Calculated properties

DFT-r2SCAN run on monoclinic TiSrGeO5 [P21/c], neutral O vacancy (site 4 of 5), 32-atom cell finished: calculated largest gap near E_F = 2.738 eV, calculated energy gap between occupied and unoccupied states = 0.023 eV
DFT-PBEsol run on hexagonal SiGe [P63/mmc], neutral Ge-on-Si antisite, 32-atom cell finished: calculated largest gap near E_F = 0.252 eV, calculated energy gap between occupied and unoccupied states = 0.252 eV [measured: Si0.5Ge0.5 (alloy, amorphous): optical gap = 1.43 eV (film, hydrogenated a-Si,Ge:H, about 50 at.% Ge, magnetron sputtered, Tauc plot)]
HSE06@PBE run on Na2HPO4 [P21], N substituting for O (site 4 of 4), 1 in 16 finished: calculated largest gap near E_F = 2.781 eV, calculated energy gap between occupied and unoccupied states = 2.601 eV, net spin magnetisation per cell = 1 Bohr magnetons, maximum site-projected spin moment = 0.274 Bohr magnetons
MS2 run on orthorhombic RbBr [Immm], Sr substitutional on Rb, under +3% of biaxial strain in the (110) plane, 25% Sr finished: calculated largest gap near E_F = 4.256 eV, calculated energy gap between occupied and unoccupied states = 0.000 eV [measured: undoped RbBr (rocksalt, Fm-3m): band gap = 7.4 eV]
SCAN run on monoclinic Cd4MgSTe4 [Cm] finished: calculated largest gap near E_F = 1.115 eV, calculated energy gap between occupied and unoccupied states = 1.115 eV
PBEsol+D3 run on ZnSnO3 [R32], Mg substituting for Zn, 1 in 8 finished: calculated largest gap near E_F = 1.323 eV, calculated energy gap between occupied and unoccupied states = 1.323 eV [measured: ZnSnO3 (phase not stated): band gap = 3.5 eV (1e+20 carriers per cm³)]
DFT-HSE06 run on wurtzite BeTe [P63mc], neutral Be vacancy, 48-atom cell finished: calculated largest gap near E_F = 2.363 eV, calculated energy gap between occupied and unoccupied states = 0.000 eV, maximum site-projected spin moment = 0.168 Bohr magnetons [measured: undoped BeTe (F-43m): band gap = 2.8 eV (indirect)]
DFT-PBEsol run on monoclinic Al3Ga2Sb5 [C2], Sn substitutional on Ga, 1 in 6 finished: calculated largest gap near E_F = 0.638 eV, calculated energy gap between occupied and unoccupied states = 0.000 eV
DFT-HSE06 run on monoclinic Al5ScN6 [Cm] finished: calculated largest gap near E_F = 5.186 eV, calculated energy gap between occupied and unoccupied states = 5.186 eV
DFT (LDA) run on orthorhombic CrLi3O4 [Pmn21], F substitutional on O (site 2 of 3), 12.5% F finished: calculated largest gap near E_F = 2.534 eV, calculated energy gap between occupied and unoccupied states = 0.000 eV
PBE0@PBE run on orthorhombic ZrHf3O8 [Amm2] finished: calculated largest gap near E_F = 7.146 eV, calculated energy gap between occupied and unoccupied states = 7.146 eV
PBE0 run on portlandite CaH2O2 finished: calculated largest gap near E_F = 6.891 eV, calculated energy gap between occupied and unoccupied states = 6.891 eV
DFT (LDA) run on Zn3SeTe2 [P3m1], neutral Se-on-Te antisite (site 2 of 4), 36-atom cell finished: calculated largest gap near E_F = 0.416 eV, calculated energy gap between occupied and unoccupied states = 0.416 eV
DFT-HSE06 run on CdScInO4 [R3m] finished: calculated largest gap near E_F = 2.574 eV, calculated energy gap between occupied and unoccupied states = 2.574 eV
DFT-PBEsol run on orthorhombic Rb3Cs3Cl3IBr2 [Cmm2] finished: calculated largest gap near E_F = 4.109 eV, calculated energy gap between occupied and unoccupied states = 4.109 eV
r2SCAN+D3(BJ)-ATM run on monoclinic GaAl3Be2O8 [Pm], Si substitutional on Al (site 2 of 3), 1 in 9 finished: calculated largest gap near E_F = 3.424 eV, calculated energy gap between occupied and unoccupied states = 0.000 eV
HSE06@PBE run on orthorhombic NbTaLi2O6 [Amm2], neutral O vacancy (next to 1 Nb), 30-atom cell finished: calculated largest gap near E_F = 3.260 eV, calculated energy gap between occupied and unoccupied states = 2.141 eV
DFT-PBEsol run on HfZr3O8 [Pmm2], neutral Hf-on-Zr antisite (site 1 of 2), 24-atom cell finished: calculated largest gap near E_F = 4.133 eV, calculated energy gap between occupied and unoccupied states = 4.133 eV
HSE03 run on GeS, Br substitutional on S in a sheet, 1 in 16 finished: calculated largest gap near E_F = 1.107 eV, calculated energy gap between occupied and unoccupied states = 0.000 eV, maximum site-projected spin moment = 0.112 Bohr magnetons
HSE06+D3(BJ)-ATM run on La2Y2Lu2O9 [P3m1] finished: calculated largest gap near E_F = 5.172 eV, calculated energy gap between occupied and unoccupied states = 5.172 eV
DFT-PBEsol run on 2H-SiC, In substitutional on Si, 1 in 18 finished: calculated largest gap near E_F = 2.029 eV, calculated energy gap between occupied and unoccupied states = 0.000 eV [measured: undoped SiC (2H, P63mc): band gap = 3.33 eV]
DFT-r2SCAN run on orthorhombic Ti3SrBa2O9 [Pmm2] finished: calculated largest gap near E_F = 2.250 eV, calculated energy gap between occupied and unoccupied states = 2.250 eV
r2SCAN+rVV10 run on MoO3, isolated sheet finished: calculated largest gap near E_F = 1.963 eV, calculated energy gap between occupied and unoccupied states = 1.963 eV
optB86b-vdW run on rhombohedral LiF2H [R-3m], S substitutional on F, 1 in 16 finished: calculated largest gap near E_F = 4.744 eV, calculated energy gap between occupied and unoccupied states = 0.000 eV
HSE06@PBE run on rhombohedral Si5P6O25 [R-3], neutral O vacancy (site 3 of 5), 36-atom cell finished: calculated largest gap near E_F = 7.514 eV, calculated energy gap between occupied and unoccupied states = 7.514 eV
DFT (LDA) run on monoclinic Al2GaN3 [Cm], neutral H in an interstitial position, 24-atom cell (remark: doubtful: the moment doesn't fit the electron count, so bands are partly filled on this k-mesh) finished: calculated largest gap near E_F = 2.581 eV, calculated energy gap between occupied and unoccupied states = 0.000 eV [measured: Al2GaN3 (alloy, P63mc): band gap = 4.87 eV (film, optical transmittance and reflectance)]
DFT-PBE run on BiTeI, isolated sheet, under +0.75% of biaxial strain in its plane finished: calculated largest gap near E_F = 1.444 eV, calculated energy gap between occupied and unoccupied states = 1.444 eV
B3LYP run on wurtzite AlN [P63mc] finished: calculated largest gap near E_F = 6.155 eV, calculated energy gap between occupied and unoccupied states = 6.155 eV [measured: band gap = 6.0 eV (direct)]
HSE06@PBE run on monoclinic AlGa2InO6 [Cm], neutral O vacancy (site 1 of 6), 30-atom cell finished: calculated largest gap near E_F = 3.072 eV, calculated energy gap between occupied and unoccupied states = 3.072 eV
WC run on monoclinic Al4GaInAs6 [P2], neutral native Ga interstitial, 24-atom cell finished: calculated largest gap near E_F = 0.376 eV, calculated energy gap between occupied and unoccupied states = 0.000 eV
mBJ run on trigonal Cd2MgSeTe2 [P3m1] finished: calculated largest gap near E_F = 1.610 eV, calculated energy gap between occupied and unoccupied states = 1.610 eV
DFT (LDA) run on MgHgSe2 [Cm], neutral Mg vacancy, under +2% of biaxial strain in the (10-10) plane ({211} on the underlying cubic axes), 36-atom cell finished: calculated largest gap near E_F = 0.244 eV, calculated energy gap between occupied and unoccupied states = 0.000 eV